Task: estimate the r2SCAN meta-GGA result for a neutral lattice vacancy (site 2 of 2) in Rh (elemental rhodium) in P6$_{3}$/mmc, hexagonal (36-atom cell).
Answer: average DOS within approximately ±0.4 eV of the Fermi level 1.460 states/eV per atom

Task: estimate the Stillinger-Weber (force field) result for HgZn$_{3}$Te$_{2}$Se$_{2}$ in Cm, monoclinic.
Answer: K$_{0}$ 66 GPa

Task: estimate the DFT (PBE) result for the (11$\bar{2}$0) surface plane of NiSnAs$_{2}$ in R3m, rhombohedral (8.0 Å film).
Answer: surface energy σ 0.3 J/m²

Q: What does DFT (PBEsol) give for Hf3C2N in I4/mmm?
A: The K$_{0}$ is 269 GPa.

Task: estimate the PBEsol+D3 result for the (11-20) surface of wurtzite InN in P63mc (7.2 Å film) (remark: doubtful: it includes the strain energy of another functional's geometry).
Answer: surface energy σ 1.6 J/m²

Q: What does HSE06 hybrid DFT give for a 2D sheet of SnPb$_{3}$O$_{4}$ (remark: doubtful)?
A: The ionisation energy is 5.5 eV.

Q: What does r2SCAN meta-GGA give for ZnCdC2O6 in R-3?
A: The lattice parameter a is 4.789 Å and the c-axis lattice parameter is 15.64 Å.

Task: estimate the optB86b-vdW result for a sheet of Co2I3Cl.
Answer: computed electronic band gap 0.0 eV

Task: estimate the DFT-LDA result for Zr$_{2}$In$_{2}$CN$_{3}$ in P4/mmm, tetragonal (remark: doubtful: it includes the strain energy of another functional's geometry).
Answer: E$_{mix}$ (ref. In$_{4}$CN$_{3}$ and Zr$_{4}$CN$_{3}$, both Pm$\bar{3}$m) 106.7 meV/atom

Q: What does vdW-DF-C09 give for TiNbO$_{4}$ in Cmmm, orthorhombic?
A: The average DOS within approximately ±0.2 eV of the Fermi level is 0.547 states/eV per atom.

Q: What does HSEsol give for LiZnPTe$_{3}$Se in P1, triclinic (remark: doubtful: it includes the strain energy of another functional's geometry)?
A: The E$_{mix}$ (ref. LiZnPTe$_{4}$ and LiZnPSe$_{4}$, both I$\bar{4}$) is 9.512 meV/atom.

Q: What does DFT (PBEsol) give for the (10$\bar{1}$1) surface plane of CaAl2Si2-type BaCd$_{2}$As$_{2}$ (10.4 Å film)?
A: The ionisation energy is 4.4 eV.

Task: estimate the DFT (PBEsol) result for MgZrTiO$_{5}$ in Amm2, orthorhombic.
Answer: K$_{0}$ 159 GPa

Q: What does DFT-LDA give for PtPdSn$_{8}$ in C222, orthorhombic?
A: The average DOS within approximately ±0.2 eV of the Fermi level is 0.358 states/eV per atom.

Task: estimate the DFT (PBEsol) result for Ta6C2N in P312.
Answer: average DOS within approximately ±0.2 eV of the Fermi level 0.309 states/eV per atom

Task: estimate the optB86b-vdW result for a 2D sheet of ordered GeS$_{0.5}$Se$_{0.5}$ in P2$_{1}$/m, monoclinic (4 layers).
Answer: computed lowest direct bandgap 1.198 eV
Experiment gives bulk GeS0.5Se0.5 (alloy, Pnma) a smallest direct gap of 1.38 eV (polarised absorption and photoreflectance).

Q: What does r2SCAN meta-GGA give for a substitutional titanium impurity at the magnesium site in C15 MgZn$_{2}$ in Fd$\bar{3}$m, cubic (1 in 8)?
A: The average DOS within approximately ±0.4 eV of the Fermi level is 0.310 states/eV per atom.

Q: What does DFT (PBEsol) give for the (110) surface of RuCuAl2 in P4/mmm (8.6 Å film)?
A: The work function is 4.8 eV.

Q: What does DFT (PBEsol) give for Ga substituting for Si in hexagonal diamond Si in P63/mmc (25% Ga)?
A: The lattice parameter a is 3.798 Å and the c-axis lattice parameter is 6.699 Å.

Task: estimate the DFT (PBE) result for the (010) surface of B33 ZrNi in Cmcm (15.0 Å film).
Answer: average DOS within approximately ±0.2 eV of the Fermi level 0.907 states/eV per atom

Q: What does DFT (PBEsol) give for fcc gold?
A: The lattice parameter a is 4.103 Å.
Measurements on it find a = 4.1 Å (fcc, 298 K).

Task: estimate the LDA (VWN) result for the (1 1 0) surface plane of white tin (elemental tin) (4.1 Å film) (remark: doubtful).
Answer: average DOS within approximately ±0.2 eV of the Fermi level 0.551 states/eV per atom

Task: estimate the revPBE result for the (11$\bar{2}$0) surface plane of ordered Hg$_{0.5}$Zn$_{0.5}$Te in R3m, rhombohedral (9.1 Å film).
Answer: electron affinity χ 3.8 eV

Q: What does PBE+D3 give for InGaAl4N6 in Cm, No. 8?
A: The average electron effective mass is 0.26 m0.

Q: What does DFT-LDA give for the (110) surface of LiAsSe2 in C2/m (5.4 Å film)?
A: The ionisation energy is 5.4 eV.

Task: estimate the DFT (PBEsol) result for a (010) film of CoTe2 (about 9 Å thick).
Answer: average DOS within approximately ±0.2 eV of the Fermi level 0.660 states/eV per atom

Q: What does optB86b-vdW give for a neutral hydrogen interstitial defect in tetragonal perovskite lead(II) titanate (30-atom cell)?
A: The computed largest eigenvalue gap in the neighborhood of the Fermi level is 1.914 eV and the computed ε(lowest unoccupied) − ε(highest occupied) is 0.000 eV.

Task: estimate the DFT (PBEsol) result for a neutral vacancy on the aluminum sublattice in AlSb (aluminium antimonide) in P3m1, trigonal (under -0.75% of biaxial strain in the (0001) plane, 36-atom cell).
Answer: computed largest eigenvalue gap in the neighborhood of the Fermi level 0.840 eV and computed ε(lowest unoccupied) − ε(highest occupied) 0.000 eV
Experimentally, undoped AlSb (sphalerite, F-43m) has a band gap of 1.58 eV (300 K, indirect).

Task: estimate the r²SCAN+D3(BJ) result for a 2D sheet of ordered SnS$_{0.5}$Se$_{1.5}$ in P2$_{1}$/m, monoclinic (3 layers) (remark: doubtful).
Answer: average electron effective mass 0.40 m0

Task: estimate the DFT-LDA result for WGeSi in Cmcm.
Answer: enthalpy of formation -0.2 eV atom⁻¹

Q: What does DFT-LDA give for the (10$\bar{1}$0) surface plane of HfZr$_{2}$N$_{3}$ in P$\bar{3}$m1, trigonal (8.3 Å film)?
A: The surface energy σ is 3.1 J/m².

Task: estimate the RPBE result for Ni3PtGeSi3 in Pm (remark: doubtful: it includes the strain energy of another functional's geometry).
Answer: enthalpy of formation -0.4 eV atom⁻¹